Computed values

When LaTl (Pm-3m) is measured, the volume is 30.49 Å³/atom (diffraction). We ran r2SCAN+rVV10 on CsCl-type LaTl and found that its volume per atom is 30.8 A^3/atom.